Calculated properties

I1 Na1 [Fm-3m] by DFT-PBEsol => conduction-band effective mass 0.28 m₀
Sb2OTe2, sheet, +1.5% biaxial strain in its plane by DFT-PBE => EA 3.69 eV
Cu2 Mn3 Ni1 O8 [R-3m] by PBE+U => magnetic moment 0.79 μB/atom [measured: CuNi0.5Mn1.5O4 (alloy, spinel): saturation moment per atom 0.45 μB (4.2 K)]
21R-SiC, +1.5% (11-20) biaxial strain by GFN1-xTB (tight binding) => mean atomic volume 11.5 Å³/atom [measured: unstrained SiC (P3m1): volume 10.35 Å³/atom (diffraction)]